intermetallic PtInSn in P4/mmm was studied in PET-OMat-S (machine-learned potential), where its bulk elastic modulus equals 88 GPa.
rhombohedral KNbO3 (-1.6% strain applied along the [11-20] axis) was studied in PET-OMAD-S (machine-learned potential), where its lowest optical-branch frequency at the BZ center (negative for an imaginary mode) equals 122.1 cm-1.
PtSi in P213 was studied in MACE-MPA-0 (machine-learned potential) (remark: doubtful: the cell is unstable against strain in DFT), where its stiffness matrix element C11 equals 88.53 GPa, its stiffness matrix element C12 equals 180.6 GPa and its stiffness matrix element C44 equals -4.30 GPa.
Hf2CN in R-3m (-0.5% biaxial strain in the (0001) plane) was studied in DFT-PBE, where its DOS near EF (about ±0.2 eV) equals 0.215 states/eV per atom and its ⟨vF⟩ equals 9.218 10⁵ m/s.
Measurements on Ba2NiWO6 (Fm-3m) find a volume of 13.12 Å³/atom (diffraction). double perovskite Ba2NiWO6 was studied in MACE-MPA-0 (machine-learned potential), where its atomic volume equals 13.8 A^3/atom.
Within HSEsol, TaVSn2S6TeSe in P3m1 (+2.4% biaxial strain in the (0001) plane) is found to have a largest atomic spin magnetic moment of 1.661 Bohr magnetons.
K4Cl3Br in Pmmm (under biaxial strain of +1.2% in the (010) plane) was studied in DFT (LDA), where its d_max from K to its first coordination shell equals 3.762 Å and its ε⊥ (normal to the (010) plane) equals -0.990 %.
Within PET-OMAD-S (machine-learned potential), intermetallic AuAgGa4 in Pmn21 (under biaxial strain of -0.8% in the (010) plane) (remark: doubtful: it relaxed to a cell whose proportions differ from the given one's by over 8%) is found to have an atomic volume of 17.3 A^3/atom.
hafnium niobium nitride (HfNbN2) in P4/mmm (in the unit cell of HfVN2) was studied in DFT-PBE, where its DOS near EF (about ±0.2 eV) equals 0.412 states/eV per atom and its ⟨vF⟩ equals 8.648 10⁵ m/s.
Within DFT-PBE, antifluorite Li2Se is found to have a lowest optical-branch frequency at the BZ center (negative for an imaginary mode) of 272.9 cm-1.
Within MACE-MPA-0 (machine-learned potential), intermetallic MnCuCd2 in P4/mmm (under biaxial strain of +2.4% in the (001) plane) is found to have an atomic volume of 17.4 A^3/atom.
Within DFT (LDA), Mg2AsF in R3m is found to have an atomic volume of 17.6 A^3/atom.
In experiments on unstrained Si3N4 (c (cubic), Fd-3m), the band gap is 4.8 eV. gamma-Si3N4 in Fd-3m (under +3.6% shear between [001] and [110]) was studied in GFN1-xTB (tight binding), where its calculated bandgap energy equals 4.05 eV.
Mg3SeTe2 in Imm2 was studied in SevenNet-0 (machine-learned potential) (remark: without LO-TO splitting), where its ω_max(Γ) equals 255 cm-1.
Within DFT-PBE, an ultrathin sheet of scandium iron chloride (ScFeCl6) (under an in-plane biaxial strain of -1%) (remark: doubtful) is found to have a hole effective mass (harmonic mean over directions) of 4.091 mₑ.
Within SCAN, SnSiO4 in Cmmm (pressurized to 6 GPa) is found to have a CBM effective mass of 0.29 mₑ.